Simulation summary

## CuAu-ordered AlCuS2
HSE06 hybrid DFT results
theoretical band gap: 2.76 eV
expt.: AlCuS2 (chalcopyrite, I-42d): band gap = 3.5 eV (direct)

## SnOBr2 in C2/m
DD-r2SCANH with spin-orbit coupling results
theoretical band gap: 2.90 eV

## Ba2SiSe4 in P21/m
DD-r2SCANH with spin-orbit coupling results
theoretical band gap: 3.82 eV

## ordered CsI0.5Br0.5 in Fm-3m
HSE06 hybrid DFT results
theoretical band gap: 5.34 eV

## molybdenum rhenium selenide MoRe2Se4 in P-1
HSE06 hybrid DFT results
theoretical band gap: 1.71 eV

## Rb-Au compound Rb3Au7 in Cmmm
DFT (PBE) results
theoretical band gap: 0.00 eV

## Ca3AlP3 in Pnma
r2SCAN+rVV10 results
theoretical band gap: 1.16 eV

## Pd-Cu-Ag compound Pd2CuAg5 in I4mm, nonmagnetic calculation
r2SCAN meta-GGA results
theoretical band gap: 0.00 eV

## Ca3H2CO4 in C2
DD-r2SCANH results
theoretical band gap: 6.82 eV

## sodium bismuth sulfide Na3BiS4 in P63/mmc
HSE06 hybrid DFT results
theoretical band gap: 1.13 eV

## Pt in Fm-3m, no spin
r2SCAN+rVV10 results
theoretical band gap: 0.00 eV
expt.: Pt (Fm-3m): band gap = 0 eV (a metal, no gap)

## ordered RbI0.25Cl0.75 in Im-3m
r2SCAN+rVV10 results
theoretical band gap: 5.00 eV

## CsNiCl3-type CdCsBr3
HSE06+D3 results
theoretical band gap: 4.16 eV
expt.: optical gap = 4.1 eV (experimental value quoted from earlier work)

## calcium cerium oxide Ca2CeO4 in Pbam
r2SCAN meta-GGA results
theoretical band gap: 2.45 eV

## Y-Hf-Bi compound YHf4Bi in Cmcm
r2SCAN meta-GGA results
theoretical band gap: 0.00 eV

## W3Se2Br2 in P-1
HSE06 hybrid DFT results
theoretical band gap: 2.23 eV

## CuCsH2S2 in P21/c
HSE06 hybrid DFT results
theoretical band gap: 4.05 eV

## CaOHCl in P63mc
HSE06 hybrid DFT results
theoretical band gap: 6.98 eV

## copper zinc sulfide Cu2Zn2S3 in Cm
r2SCAN meta-GGA results
theoretical band gap: 0.74 eV

## CsBS2 in C2/c
r2SCAN+rVV10 results
theoretical band gap: 3.24 eV

## lanthanum aluminum hydride LaAlH6 in R-3m
HSE06 hybrid DFT results
theoretical band gap: 3.36 eV

## ZnBaSbF in P4/nmm
HSE06 hybrid DFT results
theoretical band gap: 0.11 eV

## layered perovskite TiYNaO4 in P-421m
GW (G₀W₀@r2SCAN) results
theoretical band gap: 4.99 eV

## MgGeI4 in C2/m
HSE06+D3 results
theoretical band gap: 2.87 eV